Computed values

NaLaHf2O6 (Cmmm) was studied in MACE-MPA-0 (machine-learned potential), where its isotropic shear modulus μ (Hill approximation) equals 88.84 GPa, its VRH-averaged elastic modulus E equals 224.6 GPa, its ν_VRH equals 0.264, its polycrystalline longitudinal sound velocity equals 6.053 km/s, its transverse wave speed cT in a polycrystalline solid equals 3.426 km/s and its θD from elastic constants equals 476.5 K.
AgCu3Co2Sb2 (R3m) was studied in MACE-MPA-0 (machine-learned potential), where its isotropic shear modulus μ (Hill approximation) equals 21.26 GPa, its VRH-averaged elastic modulus E equals 58.52 GPa, its elastic stiffness c11 equals 134.0 GPa, its elastic stiffness c12 equals 85.15 GPa, its elastic stiffness c13 equals 59.28 GPa and its elastic stiffness c33 equals 80.26 GPa.
In2GaBSb4 (Pm) was studied in PET-OMat-S (machine-learned potential), where its isotropic shear modulus μ (Hill approximation) equals 25.42 GPa and its VRH-averaged elastic modulus E equals 64.45 GPa.
Within SevenNet-0 (machine-learned potential), Al4NbC4 (P-3m1) is found to have an isotropic shear modulus μ (Hill approximation) of 86.89 GPa, a VRH-averaged elastic modulus E of 224.1 GPa, an elastic stiffness c11 of 309.5 GPa, an elastic stiffness c12 of 156.2 GPa, an elastic stiffness c13 of 89.78 GPa and an elastic stiffness c33 of 310.5 GPa.
ordered HgS0.75Te0.25 (I-42m) (Fmm2 order) was studied in Stillinger-Weber (force field), where its isotropic shear modulus μ (Hill approximation) equals 20.84 GPa, its VRH-averaged elastic modulus E equals 56.08 GPa, its maximum phonon frequency at Γ (simulation cell) equals 340.6 cm⁻¹, its relative energy vs. P-4m2 ordering equals 1.151 meV/atom, its ν_VRH equals 0.346 and its polycrystalline longitudinal sound velocity equals 3.349 km/s.
ordered Hf0.5Ti0.5Si2 (Amm2) was studied in PET-OMat-S (machine-learned potential), where its isotropic shear modulus μ (Hill approximation) equals 88.53 GPa and its VRH-averaged elastic modulus E equals 215.7 GPa.
cubic CsGeBr3 was studied in CHGNet 0.3.0 (machine-learned potential), where its isotropic shear modulus μ (Hill approximation) equals 6.01 GPa, its VRH-averaged elastic modulus E equals 16.45 GPa, its elastic stiffness c11 equals 27.95 GPa, its elastic stiffness c12 equals 17.08 GPa, its elastic stiffness c44 equals 6.43 GPa and its ν_VRH equals 0.368.
Fe2MnNi2 (R-3m) was studied in MACE-MPA-0 (machine-learned potential), where its isotropic shear modulus μ (Hill approximation) equals 77.63 GPa, its VRH-averaged elastic modulus E equals 202.9 GPa, its elastic stiffness c11 equals 319.1 GPa, its elastic stiffness c12 equals 138.8 GPa, its elastic stiffness c13 equals 82.85 GPa and its elastic stiffness c33 equals 331.0 GPa.
When HgTe (F-43m) is measured, the shear modulus is 14.6 GPa (290 K, Hill average from single-crystal stiffnesses) and the Young's modulus is 39.4 GPa (290 K, Hill average from single-crystal stiffnesses). Within MACE-MPA-0 (machine-learned potential), wurtzite HgTe (P63mc) (started as Cmc21) is found to have an isotropic shear modulus μ (Hill approximation) of 13.20 GPa, a VRH-averaged elastic modulus E of 35.19 GPa, an elastic stiffness c11 of 56.11 GPa, an elastic stiffness c12 of 30.39 GPa, an elastic stiffness c13 of 21.70 GPa and an elastic stiffness c33 of 56.58 GPa.
Within DFT (PBE), LaGe2TaO8 (I-4m2) is found to have an isotropic shear modulus μ (Hill approximation) of 62.78 GPa, a VRH-averaged elastic modulus E of 167.1 GPa, an elastic stiffness c11 of 288.9 GPa, an elastic stiffness c12 of 52.44 GPa and an elastic stiffness c13 of 113.0 GPa.
Experiment gives Y (P63/mmc) a shear modulus of 25.6 GPa (298 K) and a Young's modulus of 63.5 GPa (CRC handbook value). Within PET-MAD-S 1.6 (machine-learned potential), face-centered cubic Y is found to have an isotropic shear modulus μ (Hill approximation) of 17.37 GPa, a VRH-averaged elastic modulus E of 44.73 GPa, an elastic stiffness c11 of 49.88 GPa, an elastic stiffness c12 of 27.75 GPa and an elastic stiffness c44 of 23.50 GPa.
Co6GeSi5 (Pmm2) was studied in SevenNet-l3i5 (machine-learned potential), where its isotropic shear modulus μ (Hill approximation) equals 61.58 GPa, its VRH-averaged elastic modulus E equals 165.2 GPa, its ν_VRH equals 0.341, its polycrystalline longitudinal sound velocity equals 6.083 km/s, its transverse wave speed cT in a polycrystalline solid equals 2.988 km/s and its θD from elastic constants equals 444.3 K.
rock-salt ScN (Fm-3m) was studied in revPBE, where its isotropic shear modulus μ (Hill approximation) equals 149.6 GPa, its VRH-averaged elastic modulus E equals 355.8 GPa, its elastic stiffness c11 equals 366.2 GPa, its elastic stiffness c12 equals 102.8 GPa, its elastic stiffness c44 equals 162.9 GPa and its ν_VRH equals 0.189.
Within PET-MAD-S 1.6 (machine-learned potential), Ti3V2N5 (Immm) is found to have an isotropic shear modulus μ (Hill approximation) of 130.9 GPa, a VRH-averaged elastic modulus E of 339.1 GPa, a ν_VRH of 0.296, a polycrystalline longitudinal sound velocity of 8.886 km/s, a transverse wave speed cT in a polycrystalline solid of 4.787 km/s and a θD from elastic constants of 760.0 K.
PbGe7 (Amm2) was studied in DFT (PBE) (remark: doubtful), where its isotropic shear modulus μ (Hill approximation) equals 33.77 GPa, its VRH-averaged elastic modulus E equals 83.15 GPa, its ν_VRH equals 0.231, its polycrystalline longitudinal sound velocity equals 4.131 km/s, its transverse wave speed cT in a polycrystalline solid equals 2.443 km/s and its θD from elastic constants equals 271.1 K.
Experiment gives HAlO2 (Pnma) a shear modulus of 117.2 GPa (by Brillouin spectroscopy, on a single crystal). Experiment gives HAlO2 (Pmn21) a longitudinal speed of sound of 10.04 km/s (single crystal, 295 K, Brillouin scattering) and a transverse speed of sound of 6.41 km/s (single crystal, 295 K, Brillouin scattering). alpha-HAlO2 was studied in SevenNet-0 (machine-learned potential), where its isotropic shear modulus μ (Hill approximation) equals 110.2 GPa, its VRH-averaged elastic modulus E equals 267.8 GPa, its ν_VRH equals 0.215, its polycrystalline longitudinal sound velocity equals 9.572 km/s, its transverse wave speed cT in a polycrystalline solid equals 5.767 km/s and its θD from elastic constants equals 969.2 K.
Ba2SrHf3O9 (P-3m1) was studied in SevenNet-l3i5 (machine-learned potential), where its isotropic shear modulus μ (Hill approximation) equals 97.06 GPa, its VRH-averaged elastic modulus E equals 242.2 GPa, its ν_VRH equals 0.247, its polycrystalline longitudinal sound velocity equals 6.058 km/s, its transverse wave speed cT in a polycrystalline solid equals 3.509 km/s and its θD from elastic constants equals 474.1 K.
CsCl-type SiRu (Pm-3m) was studied in DFT (PBE), where its isotropic shear modulus μ (Hill approximation) equals 107.6 GPa, its VRH-averaged elastic modulus E equals 283.1 GPa, its elastic stiffness c11 equals 503.0 GPa, its elastic stiffness c12 equals 130.7 GPa, its elastic stiffness c44 equals 73.34 GPa and its ν_VRH equals 0.315.
Hf3MoN4 (Cmmm) was studied in PET-MAD-S 1.6 (machine-learned potential), where its isotropic shear modulus μ (Hill approximation) equals 101.3 GPa, its VRH-averaged elastic modulus E equals 267.2 GPa, its ν_VRH equals 0.318, its polycrystalline longitudinal sound velocity equals 5.469 km/s, its transverse wave speed cT in a polycrystalline solid equals 2.824 km/s and its θD from elastic constants equals 420.4 K.
Within PET-OMat-S (machine-learned potential), W2PtNi (Pmmm) is found to have an isotropic shear modulus μ (Hill approximation) of 86.91 GPa, a VRH-averaged elastic modulus E of 234.3 GPa, a ν_VRH of 0.348, a polycrystalline longitudinal sound velocity of 4.591 km/s, a transverse wave speed cT in a polycrystalline solid of 2.217 km/s and a θD from elastic constants of 303.6 K.
In3NP2 (P3m1) was studied in PET-OMat-S (machine-learned potential), where its isotropic shear modulus μ (Hill approximation) equals 31.94 GPa, its VRH-averaged elastic modulus E equals 82.96 GPa, its elastic stiffness c11 equals 112.5 GPa, its elastic stiffness c12 equals 44.32 GPa, its elastic stiffness c13 equals 41.71 GPa and its elastic stiffness c33 equals 139.5 GPa.
NiAg2Cu4 (I4mm) was studied in EAM (force field) (remark: doubtful: it relaxed to a cell whose proportions differ from the given one's by over 8%), where its isotropic shear modulus μ (Hill approximation) equals 30.94 GPa, its VRH-averaged elastic modulus E equals 84.91 GPa, its elastic stiffness c11 equals 139.9 GPa, its elastic stiffness c12 equals 75.03 GPa, its elastic stiffness c13 equals 115.3 GPa and its elastic stiffness c33 equals 153.3 GPa.
Within DFT (LDA), CuAu-ordered In0.5Ga0.5Sb (P-4m2) (remark: doubtful: the run may have ended in a false, metastable or unconverged electronic or spin state) is found to have an isotropic shear modulus μ (Hill approximation) of 24.05 GPa, a VRH-averaged elastic modulus E of 62.27 GPa, an elastic stiffness c11 of 82.71 GPa, an elastic stiffness c12 of 29.96 GPa, a ν_VRH of 0.295 and a HV (empirical estimate) of 3.631 GPa.
Within PET-OMat-S (machine-learned potential), Zn4Hg2SeSTe4 (C2) is found to have an isotropic shear modulus μ (Hill approximation) of 19.28 GPa, a VRH-averaged elastic modulus E of 50.34 GPa, a ν_VRH of 0.305, a polycrystalline longitudinal sound velocity of 3.361 km/s, a transverse wave speed cT in a polycrystalline solid of 1.780 km/s and a θD from elastic constants of 192.3 K.